DFT results

## Sr₂TiCrTe₆ [P-3m1]
DFT-PBE results
volume per atom: 31.3 Å³ per atom

## HgGa₂S₄ [Ama2], (001)-plane biaxial strain: +2.4%
PET-OMAD-S (machine-learned potential) results
volume per atom: 22.8 Å³ per atom
experiment: unstrained HgGa2S4 (I-4): volume 22.21 Å³/atom (diffraction)

## Ge₃Si₁₁ [R3m], -1% uniaxial strain parallel to [0001]
GFN1-xTB (tight binding) results
volume per atom: 22.3 Å³ per atom

## ordered Sn₀.₅Ge₀.₄Si₀.₁ [R3m]
SevenNet-l3i5 (machine-learned potential) results
volume per atom: 29.2 Å³ per atom

## Pb₂ZnO₃ [C2/m]
DFT-PBEsol results
volume per atom: 18.9 Å³ per atom

## AgGaOS [P3m1], pressurized to 2.5 GPa
DFT-PBEsol results
volume per atom: 15.8 Å³ per atom

## ordered Ge₀.₂₅Si₀.₇₅O₂ [C2], -1.6% uniaxial strain parallel to [100]
PET-OMat-S+D3(BJ) (machine-learned potential) results
volume per atom: 13.8 Å³ per atom

## Ba3FeN3 [P63/m], -4.5% biaxial strain in the (0001) plane
DFT-PBEsol results
volume per atom: 20.6 Å³ per atom

## T′-La₂PdO₄ [I4/mmm]
DFT-PBE results
volume per atom: 15.2 Å³ per atom
experiment: volume 14.82 Å³/atom (diffraction)

## ordered Ta₀.₅Nb₀.₅MoC [P3m1]
DFT-PBE results
volume per atom: 13.4 Å³ per atom

## Pb3Se2Te [C2/m]
DFT-PBE results
volume per atom: 31.6 Å³ per atom

## hcp Fe [P6₃/mmc], +1.5% uniaxial strain parallel to [11-20]
PW91 results
remark: doubtful
volume per atom: 10.4 Å³ per atom
experiment: unstrained Fe (Im-3m): volume 11.77 Å³/atom (300 K, diffraction)

## Pb₂SiC [Pmm2]
rev-vdW-DF2 results
volume per atom: 23.5 Å³ per atom

## Ba₂SnTiO₆ [Fm-3m], +1% uniaxial strain parallel to [001]
rigid-ion Morse (force field) results
volume per atom: 13.4 Å³ per atom

## TaNiAl₂ [I-4m2]
MACE-MPA-0 (machine-learned potential) results
volume per atom: 14.8 Å³ per atom

## MnGa₄ [Im-3m], (001)-plane biaxial strain: +3.6%
MACE-MPA-0 (machine-learned potential) results
volume per atom: 18.7 Å³ per atom

## Suzuki phase Na₆MnCl₈, -3% uniaxial strain parallel to [110]
DFT-PBEsol results
volume per atom: 22.8 Å³ per atom
experiment: unstrained Na6MnCl8 (Fm-3m): volume 23.59 Å³/atom (diffraction)

## Si₃GeSn₂ [Imm2]
DFT-PBEsol results
volume per atom: 24.8 Å³ per atom

## Zr3Ge2SiN8 [Pm]
AM05 results
volume per atom: 14.4 Å³ per atom

## ordered Mg₀.₁₂₅Zn₀.₈₇₅Te [Pm], +1.6% uniaxial strain parallel to [100]
PET-MAD-S 1.6 (machine-learned potential) results
volume per atom: 29.3 Å³ per atom

## SrFeO2 [P4/mmm], spins alternating (001) planes
DFT (LDA) results
volume per atom: 12.3 Å³ per atom
experiment: SrFeO2 (P4/mmm): volume 13.84 Å³/atom (diffraction)

## IrCoSi₂ [P2₁], -1.2% uniaxial strain parallel to [001]
PET-OMAD-S (machine-learned potential) results
volume per atom: 11.9 Å³ per atom

## Cd₅HgS₂Se₄ [P3m1], (0001)-plane biaxial strain: +0.8%
Stillinger-Weber (force field) results
volume per atom: 27.0 Å³ per atom

## wurtzite CuI
WC results
volume per atom: 26.7 Å³ per atom
experiment: volume 28.51 Å³/atom (diffraction)